| Formula | Space group | Case | experiment | Theory | Result |
|---|---|---|---|---|---|
| WTi₃N₄ | Pm3̄m, #221 | - | - | r²SCAN, harmonic | lowest optical phonon at Γ (negative if imaginary) by r2SCAN -97 cm⁻¹; highest phonon at Γ without the LO shift by r2SCAN 533 cm⁻¹; lowest phonon among the waves that double the cell (negative if imaginary) by r2SCAN 47 cm⁻¹; most imaginary phonon (negative, or 0 if there is none) by r2SCAN -97 cm⁻¹; top of the phonon spectrum by r2SCAN 656 cm⁻¹ |
| TeBr2 | P1 | - | - | rev-vdW-DF2 | formation energy -0.27 eV per atom |
| Al₂PbO₄ | Ama2, #40 | - | - | DFT-r2SCAN | bulk modulus 74 GPa |
| TiGe (110) surface | Pnma, #62 | - | - | DFT-r2SCAN | surface energy 1.42 J/m² |
| MoLa₂O₆ | I4̄2m, #121 | - | - | DFT-r2SCAN | density 5.23 g/cm³; energy above competing phases 84 meV/atom; cohesive energy 6.49 eV/atom |
| NaSrVO4 | Cmcm | - | - | the RPA on formation and cohesion (on r²SCAN's orbitals) | formation energy by the RPA -2.73 eV per atom |
| Ga₅NiSc (113) surface | P4/mmm, #123 | spin-restricted | - | DFT-r2SCAN | work function 4.20 eV |
| RuMgLaSrO₆ (113̄) surface | Pc, #7 | - | - | DFT-r2SCAN | surface energy 1.41 J/m² |
| zinc-blende MgSe | F-43m | (211) surface | - | r²SCAN+rVV10 | surface energy 0.80 J/m² |
| Sr₂MgC₃O₉ | P31c, #159 | - | - | DFT-r2SCAN | formation energy -2.35 eV per atom |
| In₄Rb | I4/mmm, #139 | - | - | DFT-r2SCAN | shear modulus 16 GPa; Young's modulus 40 GPa |
| Ti₄MgO₈ | F4̄3m, #216 | - | - | PBEsol+DMFT at 600 K, paramagnetic | mass enhancement by DMFT 1.46; electronic heat capacity coefficient γ by DMFT, per formula unit 28.6 mJ/(mol K²); instantaneous local moment by DMFT 1.253 μB; lasting local moment by DMFT 0.20 μB; paramagnet's gap by DMFT 0.0 eV |
| thortveitite-type In₂Ge₂O₇ | C2/m, #12 | - | - | G0W0 from r²SCAN (with r²SCAN's spin-orbit coupling added) | calculated least direct gap by G0W0 with spin-orbit coupling 4.49 eV; calculated excess of the least direct gap over the band gap by G0W0 with spin-orbit coupling 0.00 eV |
| AlCo₃Fe₂ | P3̄m1, #164 | - | - | DFT-PBEsol | bulk modulus 206 GPa |
| LiCaSb | F-43m | - | - | DFT-r2SCAN | net magnetic moment 0.00 μB per atom |
| Ga₂Ag₄Ca | P4₂/mnm, #136 | - | - | DFT-r2SCAN | volume 19.4 Å³ per atom |
| SrSbF₅ | Pbcm, #57 | - | - | diffusion Monte Carlo on cohesion (with LDA's fixed nodes) | cohesive energy by diffusion Monte Carlo 4.48 eV per atom |
| Sn₂Cd₂Sb₃P | C2, #5 | - | - | DFT-HSE06 | calculated least direct gap 0.35 eV; calculated band gap with spin-orbit coupling 0.21 eV |
| Zr₂Sr₃O₇ | I4/mmm, #139 | - | - | diffusion Monte Carlo on cohesion (with LDA's fixed nodes) | cohesive energy by diffusion Monte Carlo 6.50 eV per atom |
| ferrotapiolite (Ta₂FeO₆) | - | - | - | DFT-r2SCAN | formation energy -2.74 eV per atom |
| Ba(PF6)2 | P-4m2 | - | - | r²SCAN+rVV10 | calculated band gap 8.55 eV |
| SiP4Se8 | F-43m | - | - | DFT-HSE06 | calculated band gap 0.71 eV |
| RhSc₃C₄ (001) surface | C2/m, #12 | - | - | DFT-r2SCAN | surface energy 1.76 J/m² |
| 8H-SiC | - | - | - | derived from r²SCAN and from diffusion Monte Carlo on cohesion (with LDA's fixed nodes) | cohesive energy per volume by diffusion Monte Carlo 0.629 eV/Å³ |
| Y2ZnSi3 | Fddd | - | - | DFT-r2SCAN | bulk modulus 97 GPa |
| MoSi2-type Al₂Fe | I4/mmm, #139 | - | - | DFT-r2SCAN | volume 12.7 Å³ per atom |
| Li2HfSe3 | C2/m | - | - | r²SCAN+rVV10 | bulk modulus 46 GPa |
| MgLi₂GeO₄ | Pmn2₁, #31 | - | - | AFQMC on cohesion (against r²SCAN) | correction by AFQMC to the cohesive energy 0.03 eV per atom |
| Tc3Pd | P63/mmc | - | - | DFT-r2SCAN | net magnetic moment 0.00 μB per atom |
| Ba2CoSi2O7 | C2/c | - | volume 14.91 Å³/atom (diffraction) | r²SCAN+U | volume 15.0 Å³ per atom |
| V4Si4O13 | P-1 | - | - | r²SCAN+U+rVV10 | volume 11.1 Å³ per atom |
| ilmenite-type TiZnO₃ | - | - | - | r²SCAN+U+rVV10 | bulk modulus 199 GPa |